Simulation summary

Crystal  Symmetry  System  Theory  Remark  Result  expt.
Sc4AsS2  Cmcm  -  BEEF-vdW  -  density of states within about 0.4 eV of the Fermi level 0.619 states/eV per atom  -
(110)-oriented trivanadium tetrasulfide surface  C2/m  6.1 Å thick  PBEsol  not the ground state  work function 4.9 eV  -
ordered Ag3In0.5Al0.5  P4/mmm  Pb at the Ag position (next to 8 Ag, 2 Al and 2 In), sublattice concentration 1/24  r2SCAN+SOC  doubtful: it includes the strain energy of another functional's geometry  substitution energy 0.9 eV  -
Gd2Ni12As7  P-6  Ba substituting for Gd (18-fold site), 1 in 4  r²SCAN  -  substitution energy 2.1 eV  -
calcium iridate  Cmcm  Fe at the Ir position, sublattice concentration 1/6  r2SCAN+rVV10  doubtful: it includes the strain energy of another functional's geometry  substitution energy -1.9 eV  -
FePt3Ni4  Immm  (010) surface, 5.6 Å film  SevenNet-0 (machine-learned potential)  -  surface energy 1.9 J/m2  -
CuSiO3  Pmma  Sb substituting for Cu, 1 in 8  r2SCAN+rVV10  not the ground state  theoretical widest gap near the Fermi level 1.481 eV; theoretical gap between filled and empty levels 0.000 eV  undoped CuSiO3 (dehydrated dioptase, R-3): band gap 3.52 eV (powder, 300 K, UV-VIS reflectance)
Mg4Pb4TeS3Se4  P1  -  PBEsol  -  formation energy -0.8 eV/atom  -
B2 PdCu  -  -  r²SCAN  doubtful: the average over energy may be far from the value at the Fermi level itself, and can even change the other way  density of states within about 0.4 eV of the Fermi level 1.086 states/eV per atom  -
Al5GaP5As  P1  -  SCAN+rVV10  doubtful: it includes the strain energy of another functional's geometry  formation energy -0.7 eV/atom  -
Ni2SnAs  Pmmn  (001) surface, 6.5 Å film  r2SCAN+rVV10  doubtful  density of states within about 0.2 eV of the Fermi level 0.676 states/eV per atom  -
Pb5S2I6  C2/m  sheet, 2 layers  HSE06  -  theoretical band gap 2.6 eV  bulk Pb5S2I6 (C2/m): optical gap 2.0 eV (approximate value, reflection spectra)
alpha-Sr2VO4  I4/mmm  -  r2SCAN+rVV10  doubtful: it includes the strain energy of another functional's geometry  formation energy -3.1 eV/atom  -
Pd2Au2Cu intermetallic  C2/m  Cd at the Pd position (next to 7 Au, 3 Cu and 2 Pd), 12.5% Cd doping  r²SCAN  -  lattice constant a 8.862 Å; lattice constant b 3.933 Å; lattice constant c 8.920 Å; mean distance from the doped site to its 12 nearest neighbours 2.834 Å; change in volume per atom 1.369 %  -
(11-20)-oriented In4NP3 surface  P3m1  10.0 Å thick  PBEsol  -  ionization potential 5.2 eV  -
Ti3MoCo2Si3 (titanium molybdenum cobalt silicide)  Amm2  Mn at the Ti position (site 2 of 2), sublattice concentration 1/12  HSE06  doubtful: it relaxed to a cell whose proportions differ from the given one's by over 8%  density of states within about 0.4 eV of the Fermi level 0.269 states/eV per atom; spin polarisation near the Fermi level 15.96 %; net spin moment of the cell 15.33 μB; largest spin moment on one atom 3.952 μB  -
Nb2Rh5Pt5 intermetallic  C2/m  (100) facet, 15.6 Å thick  HSE06  -  theoretical band gap 0.0 eV  -
MgHfN2 (magnesium hafnium nitride)  R-3m  (10-10) facet, 4.6 Å thick  GAM  doubtful  work function 3.5 eV  -
K5AuO2Te  P4/mmm  Pt at the Au position, sublattice concentration 1/4  r²SCAN  -  lattice constant a 5.383 Å; lattice constant c 9.198 Å; mean distance from the doped site to its 2 nearest neighbours 1.937 Å; change in volume per atom -0.298 %  -
Sc3RhNi2 intermetallic  P4/mmm  (101) facet, 9.0 Å thick  SCAN+rVV10  -  theoretical band gap 0.0 eV  -
ZrS3  P21/m  sheet, 2 layers  HSE06@PBE  -  theoretical smallest direct gap 2.171 eV  bulk ZrS3 (ZrSe3 type, P21/m): smallest direct gap 2.57 eV (single crystal, E perpendicular to b, optical absorption)
V9Cu  Cmmm  (010) surface, 7.9 Å film  MACE-MPA-0 (machine-learned potential)  -  surface energy 2.3 J/m2  -
ordered NbAs0.125P0.875  Amm2  -  MS1  -  density of states within about 0.4 eV of the Fermi level 0.240 states/eV per atom  -
cobalt(III) chloride  -  2D slab  HSE06  -  theoretical widest gap near the Fermi level 3.623 eV; theoretical gap between filled and empty levels 3.623 eV  -
La5InTe4  I4/m  neutral La vacancy (next to 1 In and 5 Te), 30-atom cell  HSE06  -  density of states within about 0.4 eV of the Fermi level 0.368 states/eV per atom  -
MgGa2HfO6 (magnesium gallium hafnium oxide)  R3  -  r²SCAN  doubtful  hole mass (harmonic mean over directions) 2.272 m_e  -
Mg7In4Sn intermetallic  P-3m1  neutral Mg-on-In antisite defect (site 1 of 2), 48-atom host supercell, chemical potentials taken from the elemental phases  LDA  doubtful: it includes the strain energy of another functional's geometry  formation energy 0.3 eV  -
V4CuNi3 intermetallic  Fmm2  -  PBEsol  -  density of states within about 0.4 eV of the Fermi level 1.096 states/eV per atom; energy of mixing from VNi and VCu in the Pmma structure 8.667 meV/atom  -
TiCoNiCu intermetallic  P4mm  (110) facet, 4.2 Å thick  PBEsol  -  work function 4.5 eV  -
SnPb20S15Se6  Cm  -  HSE06  -  theoretical widest gap near the Fermi level 0.614 eV; theoretical gap between filled and empty levels 0.614 eV  -
Zr6CuTe2 (zirconium copper telluride)  P-62m  (10-10) facet, 13.1 Å thick  r²SCAN  -  density of states within about 0.2 eV of the Fermi level 1.121 states/eV per atom  -
Mg6Rh2Pd  P-3m1  Ag substituting for Mg (next to 3 Mg, 1 Pd and 3 Rh), 1 in 24  HSE06  -  substitution energy 0.6 eV  -